Computed values

Experiment gives PbO (Pbcm) a = 5.876 Å (diffraction, on the paper's own axes). Experiment gives PbO (β, orthorhombic (massicot), Pbcm) at ambient pressure a density of 9.6 g/cm³. HSE06+D3 predicts that β-lead(II) oxide (at 0.5 GPa) has a unit cell dimension a of 5.947 Å, a lattice parameter b of 5.590 Å, a lattice parameter c of 4.696 Å, a density of 9.496 g/cm³, a mean nearest-neighbor separation of 2.219 Å and a shortest Pb–X distance (X in the first shell) of 2.219 Å.
PET-OMAD-S (machine-learned potential) gives Ga6AlN3Sb4 (Imm2) a formation energy from the elements of 0.07 eV/atom.
HSE06+D3(BJ) predicts that NbSn2S6 (C2/m, no. 12) (-3% uniaxial strain along [001]) has a computed energy band gap of 0.00 eV.
r2SCAN gives NiAu2In2 (P-3m1, no. 164) a density of electronic states g(E) within roughly 0.2 eV on either side of the Fermi level of 0.504 states/eV per atom.
PBEsol gives LaY2RhPd2Al3 (Amm2) a density of electronic states g(E) within roughly 0.2 eV on either side of the Fermi level of 0.688 states/eV per atom.
PBEsol+D3(BJ) predicts that selenium disulfide (R-3m, no. 166) has a computed lowest direct bandgap of 0.727 eV.
r2SCAN predicts that IrCo (Pm-3m, no. 221) (remark: not the ground state) has a density of electronic states g(E) within roughly 0.2 eV on either side of the Fermi level of 0.633 states/eV per atom, an average vF of 5.571 10⁵ m/s, a spin polarisation of the electronic states near the Fermi level of -59.28 %, a Voigt–Reuss–Hill shear modulus of 97.02 GPa, a VRH Young's modulus of 258.4 GPa and an elastic modulus C11 of 310.0 GPa.
PBEsol+D3(BJ) gives SrCuSeF (P4/nmm) (+1.5% biaxial strain in the (001) plane) (remark: doubtful) a mh* (harmonic average over directions) of 0.625 m_e.
PBEsol gives La2NiPdZn (Imm2) a formation energy from the elements of -0.50 eV/atom.
PBEsol gives MgSc2Fe (P4/mmm, no. 123) a minimum optical phonon frequency ω_min at the Γ point (imaginary modes negative) of 126.2 cm-1.
HSE06 predicts that AgCdF3 (Pm-3m, no. 221) (remark: doubtful: it includes the strain energy of another functional's geometry) has a formation energy from the elements of -1.69 eV/atom.
HSE06 predicts that ScPd5Al4 (P4/mmm) has a computed energy band gap of 0.00 eV.
SevenNet-l3i5 (machine-learned potential) gives Sr2LiAuO4 (P4/mmm, no. 123) a bulk elastic modulus of 78 GPa.
HSE06 predicts that SrCuAs (P63/mmc, no. 194) has a computed energy band gap of 0.55 eV.
MACE-MPA-0 (machine-learned potential) predicts that Ir5NiSe8 (F-43m, no. 216) (remark: without LO-TO splitting) has an ω_max(Γ) of 247 cm-1.
HSE06 predicts that ZrTiFe2Ir2Al2 (P-4m2, no. 115) (remark: doubtful: it includes the strain energy of another functional's geometry) has a formation energy from the elements of -0.73 eV/atom.
PBEsol gives In4BP5 (I-4m2, no. 119) a V/N of 22.2 Å3/atom.
As measured, unstrained TaSe2 (phase not stated) has a band gap of 0 eV (a metal, no gap). optB88-vdW predicts that tantalum diselenide (Fmm2, no. 42) (-1% biaxial strain in the (010) plane) has a computed energy band gap of 0.00 eV.
BLYP gives Nb4InGaC2 (P-6m2, no. 187) (remark: doubtful: it includes the strain energy of another functional's geometry) a formation energy from the elements of -0.46 eV/atom.
PBEsol predicts that Fe3CuO (Pm-3m, no. 221) has a formation energy from the elements of -0.18 eV/atom.
Experimentally, unstrained Ge (Fd-3m) has an electron mass of 0.082 m_e (light electrons (smaller of two masses)). r2SCAN predicts that Ge (P43212) (+1% biaxial strain in the (001) plane, other dimensions held) has an electron effective mass m* of 0.09 m_e.
PBEsol predicts that CeCuHf2N4 (Cmcm, no. 63) (+0.8% biaxial strain in the (001) plane) has a unit cell dimension a of 3.265 Å, a lattice parameter b of 10.84 Å, a lattice parameter c of 10.95 Å, a density of 10.57 g/cm³, a mean nearest-neighbor separation of 2.081 Å and a shortest Hf–X distance (X in the first shell) of 2.100 Å.
PBEsol gives FeGe2SeTe2 (C2/m, no. 12) a unit cell dimension a of 6.976 Å, a lattice parameter b of 11.78 Å, a lattice parameter c of 6.950 Å, a density of 6.636 g/cm³ and an interaxial angle β in the conventional cell of 110.3 °.
LDA gives In2Pb (Fm-3m, no. 225) a V/N of 30.9 Å3/atom.